Computed values

[HSE06@PBE] trigonal InGa3Se3S in No. 156, neutral Ga antisite on the In site, 32-atom cell: theoretical widest gap near the Fermi level = 1.431 eV, theoretical gap between filled and empty levels = 1.431 eV
[HSEsol] orthorhombic LiInSe2, neutral Li antisite on the In site, 32-atom cell: theoretical widest gap near the Fermi level = 2.065 eV, theoretical gap between filled and empty levels = 0.171 eV, net spin moment of the cell = 2 μB, largest spin moment on one atom = 0.244 μB [measured: undoped LiInSe2 (Pna21): band gap = 2.83 eV (298 K)]
[HSEsol] rhombohedral CdZnSSe in No. 160, neutral Zn antisite on the Cd site, 28-atom cell: theoretical widest gap near the Fermi level = 2.259 eV, theoretical gap between filled and empty levels = 2.259 eV [measured: Cd0.5Zn0.5S0.5Se0.5 (wurtzite, P63mc): band gap = 2.43 eV (film, 300 K, optical transmission)]
[LAK] hexagonal GaAl2N3 in No. 186: theoretical widest gap near the Fermi level = 4.045 eV, theoretical gap between filled and empty levels = 4.045 eV [measured: GaAl2N3 (alloy, P63mc): band gap = 4.87 eV (film, optical transmittance and reflectance)]
[LDA] orthorhombic Ge2Si in No. 31, neutral Si antisite on the Ge site (next to 4 Ge), 24-atom cell: theoretical widest gap near the Fermi level = 0.559 eV, theoretical gap between filled and empty levels = 0.559 eV
[HSE06@PBE] monoclinic HfZrO4 in No. 4, neutral Hf self-interstitial, 24-atom cell: theoretical widest gap near the Fermi level = 3.286 eV, theoretical gap between filled and empty levels = 0.843 eV
[HSE06@PBE] tetragonal GeSi3O8 in No. 81, As atom occupying an O lattice site (next to 2 Si), 1 in 16 (remark: doubtful): theoretical widest gap near the Fermi level = 2.323 eV
[HSE03] willemite-II Si3N4, Ga atom occupying a Si lattice site, 1 in 12: theoretical widest gap near the Fermi level = 4.846 eV, theoretical gap between filled and empty levels = 0.000 eV, net spin moment of the cell = 1 μB, largest spin moment on one atom = 0.083 μB [measured: undoped Si3N4 (amorphous): band gap = 5.0 eV (298 K)]